{"formula": "Ti₂NbFe₂Pd", "sg": "I4/mmm, tetragonal", "xc": "MACE-MPA-0 (machine-learned potential)", "formation energy [eV per atom]": -0.34}
{"formula": "Ag₂Te₂Se", "sg": "C2/m, monoclinic", "case": "shear strain of +1.2% between the [100] and [010] directions", "xc": "HSE06 hybrid DFT", "lowest optical phonon at the zone centre (negative if imaginary) [cm⁻¹]": 36.82}
{"formula": "BaAuGe₃", "sg": "I4mm, tetragonal", "xc": "DFT (PBEsol)", "resistivity times mean free path, ρλ (in the basal plane) [10⁻¹⁶ Ω m²]": 14.69, "resistivity times mean free path, ρλ (along c) [10⁻¹⁶ Ω m²]": 62.01, "Poisson's ratio (Hill average)": 0.286, "longitudinal speed of sound in a polycrystal [km/s]": 3.824, "transverse speed of sound in a polycrystal [km/s]": 2.093, "elastic Debye temperature [K]": 247.8}
{"formula": "Rb₂CaMgF₆", "sg": "Fm3̄m, cubic", "xc": "M11-L", "remark": "doubtful", "hole mass (harmonic mean over directions) [m_e]": 4.150}
{"formula": "CdZn3O4", "sg": "R3m", "case": "-2.4% biaxial strain in the (11-20) plane", "xc": "DFT (PBEsol)", "remark": "without LO-TO splitting", "highest zone-center phonon frequency [cm⁻¹]": 579}
{"formula": "V₂GeSi₃", "sg": "Amm2, orthorhombic", "case": "at the lattice parameters of W₂GeSi₃", "xc": "r²SCAN+rVV10", "density of states within about 0.2 eV of the Fermi level [states/eV per atom]": 0.425}
{"formula": "MgY2SnN4", "sg": "I-42m", "xc": "PET-OMat-S (machine-learned potential)", "formation energy [eV per atom]": -0.91}
{"formula": "Rb2Ag2ThS4", "sg": "C2/m", "xc": "r2SCAN meta-GGA", "remark": "doubtful", "hole mass (harmonic mean over directions) [m_e]": 0.952}
{"formula": "InAl₄P₃As₂", "sg": "Imm2, orthorhombic", "xc": "rSCAN", "remark": "doubtful: it includes the strain energy of another functional's geometry", "formation energy [eV per atom]": -0.63}
{"formula": "Cs2Ga2BrCl5", "sg": "P1", "xc": "HSE12s", "calculated band gap [eV]": 4.87}
{"formula": "BaAg₂SnS₂Se₂", "sg": "C2, monoclinic", "case": "biaxially strained by -2% in the (001) plane", "xc": "PET-OMat-S+D3(BJ) (machine-learned potential)", "lowest optical phonon at the zone centre (negative if imaginary) [cm⁻¹]": 40.04}
{"formula": "WPtGe", "sg": "P4/nmm, tetragonal", "xc": "HISS+SOC", "calculated band gap [eV]": 0.00}
{"formula": "titanium dioxide(B)", "sg": "C2/m, monoclinic", "case": "-0.5% strain applied along the [010] axis", "xc": "PET-MAD-S 1.6 (machine-learned potential)", "energy relative to the unstrained cell [meV/atom]": 0.208, "uniaxial stress, positive in tension [GPa]": -1.138}
{"formula": "CsLiZnO2", "sg": "I-4m2", "xc": "HSE06 hybrid DFT", "calculated smallest direct gap [eV]": 4.189}
{"formula": "LaCeIr₂Ga₆", "sg": "Amm2, orthorhombic", "case": "biaxially strained by -1% in the (001) plane", "xc": "MACE-MPA-0 (machine-learned potential)", "remark": "without LO-TO splitting", "highest zone-center phonon frequency [cm⁻¹]": 239}
{"formula": "YScSi", "sg": "I4/mmm, tetragonal", "xc": "PBEsol+SOC", "calculated band gap [eV]": 0.00}
{"formula": "CaZrSe2", "sg": "P63/mmc", "xc": "SevenNet-l3i5 (machine-learned potential)", "lowest optical phonon at the zone centre (negative if imaginary) [cm⁻¹]": 57.69}
{"formula": "CoAg₄Sn", "sg": "C2/m, monoclinic", "xc": "PET-OMat-S (machine-learned potential)", "volume [Å³ per atom]": 17.6}
{"formula": "TiNiCo5", "sg": "P4/mmm", "case": "on the lattice of TiNiPt5", "xc": "BEEF-vdW", "remark": "doubtful", "net magnetic moment [μB per atom]": 1.15}
{"formula": "MgNi₂Ga", "sg": "P4/mmm, tetragonal", "xc": "TM", "formation energy [eV per atom]": -0.32}
{"formula": "SrLiN", "sg": "I4mm, tetragonal", "xc": "DFT-LDA", "calculated band gap [eV]": 1.26}
{"formula": "CaMn2P2", "sg": "P-3m1", "case": "-0.75% uniaxial strain along [0001]", "xc": "HSE06 hybrid DFT", "remark": "doubtful; without LO-TO splitting", "highest zone-center phonon frequency [cm⁻¹]": 277}
{"formula": "Ruddlesden-Popper barium orthostannate", "case": "+2% strain applied along the [110] axis", "xc": "r2SCAN meta-GGA", "energy relative to the unstrained cell [meV/atom]": 3.193, "uniaxial stress, positive in tension [GPa]": 3.071}
{"formula": "SrAgP", "sg": "P63/mmc", "xc": "optB88-vdW", "remark": "doubtful: the gap is so narrow that the bands may be crossed or inverted", "calculated smallest direct gap [eV]": 0.035}
{"formula": "Rh3Ag2Sb", "sg": "P-3m1", "case": "-2.4% biaxial strain in the (0001) plane", "xc": "PET-OMAD-S (machine-learned potential)", "lowest optical phonon at the zone centre (negative if imaginary) [cm⁻¹]": 90.14}
{"formula": "Hf3SnC", "sg": "Pm-3m", "xc": "DFT (PBEsol)", "volume [Å³ per atom]": 17.9}
{"formula": "AlB2-type ScB2", "sg": "P6/mmm", "xc": "r²SCAN+D3(BJ)-ATM", "resistivity times mean free path, ρλ (along c) [10⁻¹⁶ Ω m²]": 12.13}
{"formula": "SnGeSi₄", "sg": "P3m1, trigonal", "case": "pressure: 8 GPa", "xc": "PET-OMAD-S (machine-learned potential)", "volume [Å³ per atom]": 20.6}
{"formula": "SrCaSb₄", "sg": "P1̄, triclinic", "xc": "optB88-vdW", "volume [Å³ per atom]": 31.3}
{"formula": "Ba₃Lu₄O₉", "sg": "R32, rhombohedral", "xc": "HSE06 hybrid DFT", "volume [Å³ per atom]": 16.3, "measured": "Ba3Lu4O9 (R3): volume 16.24 Å³/atom (diffraction)"}
{"formula": "SrNi₂SiGe", "sg": "Fmm2, orthorhombic", "xc": "HSE06 hybrid DFT", "volume [Å³ per atom]": 17.3}
{"formula": "WRu₄Al₃", "sg": "P4/mmm, tetragonal", "xc": "PET-OMat-S (machine-learned potential)", "lowest optical phonon at the zone centre (negative if imaginary) [cm⁻¹]": 124.6}